DFT results

ZrTi3Si2Ge2 (Pm) by DFT (LDA) → D(E) averaged from about 0.2 eV below to about 0.2 eV above E_F 0.435 states/eV per atom
tetragonal Pb₂SnZrO₆ (P4/mmm) by DFT-r2SCAN → formation energy per atom -2.1 eV per atom
trigonal Sc₂Ge₂Te₅ (P3̄m1) by PW91 → hole conductivity effective mass (directional harmonic mean) 0.652 m_e
orthorhombic TiMo (Cmmm) by PET-OMAD-S (machine-learned potential) → cell volume per atom 15 Å³/atom
Cd₃ZnCl₈, 2D slab by DFT (LDA) → E_vac − E_CBM 3.9 eV
tetragonal Hf₅WN₆ (P4/mmm) by DFT-HSE06 → computed band-gap energy 0.0 eV
diamond-cubic Si, at 10 GPa by LAK → cell volume per atom 19 Å³/atom [expt.: Si (Fd-3m) at ambient pressure: volume = 20.02 Å³/atom (300 K, diffraction)]
AlMoCo6 (P-6m2) by SevenNet-l3i5 (machine-learned potential) → Hill shear modulus 64.52 GPa, VRH Young's modulus 175.6 GPa, elastic stiffness c11 291.8 GPa, elastic stiffness c12 205.4 GPa, elastic stiffness c13 131.9 GPa, elastic stiffness c33 373.2 GPa
rhombohedral YAlO₃ (R3m) by DFT-PBE → Hill shear modulus 76.83 GPa, VRH Young's modulus 200.2 GPa, elastic stiffness c11 239.3 GPa, elastic stiffness c12 115.1 GPa, elastic stiffness c13 136.2 GPa
orthorhombic Fe₂PdPt₃Ni₂ (Pmmm) by TPSS → computed band-gap energy 0.0 eV
stannite Cu2CdSiTe4 (I-42m), at 2 GPa by DFT-PBEsol → softest optical mode frequency at q = 0 (negative if unstable) 37.29 cm-1
cubic Au₃Ni (Pm3̄m), on the lattice of Pt3Ni by DFT-PBE → average electron speed at the Fermi level 5.514 10⁵ m/s, maximum atom-resolved spin moment 0.000 μ_B
NiAs-type SnCu (P6₃/mmc) by DFT-PBE → formation energy per atom 0.0 eV per atom
Ti2Sn3O10 (P-421m) by DFT-r2SCAN → formation energy per atom -2.4 eV per atom
rhombohedral GeSi₅N₈ (R3̄m), +1.6% biaxial strain in the (0001) plane by SevenNet-0+D3(BJ) (machine-learned potential) → cell volume per atom 9 Å³/atom
tetragonal Hf₂ZrTiO₈ (P4̄2m), -1.5% biaxial strain in the (001) plane by DFT-PBEsol → strain energy 6.926 meV atom⁻¹, average of the two in-plane principal stresses (tension taken as positive) -7.098 GPa
YScInN3 (Pmmm) by DFT-PBE → computed lowest direct bandgap 1.035 eV
galaxite (MnAl₂O₄), -0.8% biaxial strain in the (001) plane by rigid-ion Morse (force field) → cell volume per atom 10 Å³/atom
cubic ZnCuMn₄O₈ (F4̄3m) by MACE-MPA-0 (machine-learned potential) → cell volume per atom 11 Å³/atom
trigonal Hf₂ZrC₂N (P3m1), +1.2% biaxial strain in the (0001) plane by DFT-PBE → cell volume per atom 13 Å³/atom
trigonal B₅Al₃N₈ (P3m1) by DFT-r2SCAN → cell volume per atom 8 Å³/atom
orthorhombic MgZnO₂ (Pmn2₁), +1.6% biaxial strain in the (001) plane by DFT-PBE → computed band-gap energy 1.8 eV [expt.: Mg0.5Zn0.5O (alloy): band gap = 4.5 eV (film, metastable solid solution)]
β1-Ni₃Si, at 5 GPa by revPBE → cell volume per atom 11 Å³/atom
Na3V6N11 (P4bm), +3.6% biaxial strain in the (100) plane, other dimensions held by DFT-PBEsol → average electron effective mass 1.42 m_e
monoclinic CdHgZn₂S₄ (Cm), -2.4% biaxial strain in the (010) plane by DFT-PBE → average electron effective mass 0.12 m_e
NiAs-type CrSb, +2.4% biaxial strain in the (10-10) plane by DFT-PBEsol → cell volume per atom 20 Å³/atom [expt.: unstrained CrSb (P63/mmc): volume = 19.88 Å³/atom (diffraction)]
L12-ordered Fe₃Pd by DFT-PBEsol → net magnetization 2.1 μB per atom
Sr2ZrHfO6 (C2/m) by DFT-PBE → average electron effective mass 0.63 m_e
tetragonal IrCuAl₂ (P4/mmm) by DFT (LDA) (remark: doubtful: it includes the strain energy of another functional's geometry) → formation energy per atom -0.6 eV per atom
tetragonal FeCoGa₂ (P4/mmm), -3.6% uniaxial strain along [110] by DFT-PBEsol → D(E) averaged from about 0.2 eV below to about 0.2 eV above E_F 0.744 states/eV per atom, average electron speed at the Fermi level 2.655 10⁵ m/s, spin polarization near the Fermi level -51.33 %, maximum atom-resolved spin moment 0.518 μ_B, uniaxial stress (+ tensile, − compressive) -9.948 GPa
h-BN (P63/mmc), +3% uniaxial strain along [11-20], other dimensions held by GFN1-xTB (tight binding) (remark: without LO-TO splitting) → highest-frequency Γ mode without LO–TO splitting 1191 cm-1 [expt.: unstrained BN (hexagonal layered (h-BN), P63/mmc): highest zone-centre phonon = 1365 cm⁻¹ (powder, Raman spectroscopy)]
WPtS4, sheet by PET-MAD-S 1.6 (machine-learned potential) → formation energy per atom -0.5 eV per atom